Calculated properties

[LDA] CoNiAl2 [No. 123], (110) facet, 6.1 Å thick: calculated bandgap = 0.0 eV
[HSE06@PBE] SiS2-type beryllium bromide: calculated bandgap = 6.5 eV
[HSE06] CdH2 [No. 225], (111) facet, 17.5 Å thick: calculated bandgap = 0.0 eV
[HSE06@PBE] indium phosphide (InP), (110) facet, 12.5 Å thick: calculated bandgap = 1.8 eV; vs measured: bulk InP (cubic (-43m), F-43m): band gap = 1.35 eV
[r2SCAN] h-TiAl2, (100) facet, 7.9 Å thick: calculated bandgap = 0.0 eV
[PBE] Fe2Co2PdPtMnNi [No. 160]: calculated bandgap = 0.0 eV
[PBEsol] CoPtGeSi [Pmn21]: calculated bandgap = 0.0 eV
[PBEsol] PdF2 [Pa-3], (001) surface, 10.5 Å film (remark: doubtful: the cells may differ in a second way, such as a distortion that only some of them made, so their differences needn't come from the stated change): calculated bandgap = 0.4 eV
[HSE06@PBE] ordered In0.75Al0.25P [No. 8], (010) facet, 4.1 Å thick: calculated bandgap = 2.6 eV; vs measured: In0.75Al0.25P (alloy, P63mc): band gap = 2.05 eV (nanostructure, 300 K, cathodoluminescence)
[LDA] SeS2 [C2]: calculated bandgap = 1.1 eV
[SCAN] TaMo [No. 221]: calculated bandgap = 0.0 eV
[optB86b-vdW] ordered RuGe0.5Si0.5 [No. 4], (001) facet, 4.8 Å thick: calculated bandgap = 0.0 eV; vs measured: bulk RuGe0.5Si0.5 (alloy, P213): band gap = 0.2 eV (electrical transport)